DFT results

Sb2Se2Te (R-3m) by r2SCAN+D3(BJ) → cell volume per atom 28.7 Å3/atom [observed: Sb2Se2Te (R3m): volume = 28.79 Å³/atom (diffraction)]
Bi₂O₂Se (I4/mmm), (100) plane strained biaxially by +3% by HISS → cell volume per atom 18.9 Å3/atom [observed: unstrained Bi2O2Se (I4/mmm): volume = 18.49 Å³/atom (diffraction)]
LuRhF₆ (R3̄) by r2SCAN-L → cell volume per atom 14.0 Å3/atom
In₂Si₂O₇ (C2/m) by DFT (PBEsol) → cell volume per atom 12.0 Å3/atom [observed: volume = 11.89 Å³/atom (300 K, diffraction)]
Sr₂LaNbO₆ (Fm3̄m) by r2SCAN meta-GGA → cell volume per atom 15.9 Å3/atom
YHI₂ (P6₃/mmc) by rVV10 → cell volume per atom 26.9 Å3/atom
Co₂NiIn₂ (R3m) by DFT (PBEsol) → cell volume per atom 14.2 Å3/atom
LaCuZnAl2 (I-4m2) by HSE06 hybrid DFT → cell volume per atom 19.8 Å3/atom
MgScPtCu (F-43m) by PET-OMAD-S (machine-learned potential) → cell volume per atom 16.0 Å3/atom
La₂NiZn (Amm2) by DFT (PBEsol) → cell volume per atom 24.1 Å3/atom
Y₂ZrScP₂ (Immm), (001) plane strained biaxially by +1.6% by WC → cell volume per atom 20.7 Å3/atom
downeyite (SeO₂), (001) plane strained biaxially by -2% by MACE-MPA-0+D3(BJ) (machine-learned potential) → cell volume per atom 14.3 Å3/atom [observed: unstrained SeO2 (P42/mbc): volume = 14.75 Å³/atom (286 K, diffraction)]
Ru2Cu (I4/mmm) by HSE06 hybrid DFT → cell volume per atom 13.0 Å3/atom
ReIr₃ (P6₃/mmc) by r2SCAN meta-GGA → cell volume per atom 14.2 Å3/atom
RbScC₂S₄O₂ (P1̄) by DFT (PBEsol) → cell volume per atom 19.8 Å3/atom
Ga₂AlP₃ (P3m1), (0001) plane strained biaxially by +2% by DFT (PBEsol) → cell volume per atom 20.8 Å3/atom
MgIr2Sn2 (P-3m1), +1.5% biaxial strain in the (11-20) plane by HISS+SOC → cell volume per atom 18.7 Å3/atom
KLiCdS2 (I-4m2) by DFT-LDA → cell volume per atom 21.3 Å3/atom
CoSnCl₅F (P1) by HSE06 hybrid DFT → cell volume per atom 22.1 Å3/atom
wurtzite HgS by Stillinger-Weber (force field) → cell volume per atom 25.1 Å3/atom [observed: HgS (F-43m): volume = 25.05 Å³/atom (diffraction)]
InCu₃O₂ (P2) by DFT (PBEsol) → cell volume per atom 15.0 Å3/atom
Rb2InScS4 (P2/m) by r2SCAN+D3(BJ)-ATM → cell volume per atom 24.6 Å3/atom
ordered Sr₂Cd₀.₅Hg₀.₅As₂ (Cm), (001) plane strained biaxially by +0.5% by DFT (PBEsol) → cell volume per atom 28.0 Å3/atom
rock salt ScSe, (001) plane strained biaxially by +2% by DFT (PBEsol) → cell volume per atom 20.3 Å3/atom [observed: unstrained ScSe (Fm-3m): volume = 20.09 Å³/atom (diffraction)]
SnGe2 (P-3m1), -1% biaxial strain in the (0001) plane by r2SCAN+SOC → cell volume per atom 26.4 Å3/atom
RuOF (P3m1) by rVV10 → cell volume per atom 12.3 Å3/atom
KLuS₂ (P3̄m1) by r2SCAN meta-GGA → cell volume per atom 25.0 Å3/atom [observed: KLuS2 (R-3m): volume = 24.61 Å³/atom (301 K, diffraction)]
HfSnTe₄ (P3m1) by rVV10 → cell volume per atom 33.0 Å3/atom
Nb₃VW₂ (P3m1) by r2SCAN meta-GGA → cell volume per atom 16.4 Å3/atom
Pb4CGe3 (Amm2) by PET-OMAD-S (machine-learned potential) → cell volume per atom 30.1 Å3/atom
Al₂GaB₂P₅ (Cm) by HSE06 hybrid DFT → cell volume per atom 16.5 Å3/atom
elpasolite Cs₂NaInCl₆ by PBEsol+D3(BJ) → cell volume per atom 27.6 Å3/atom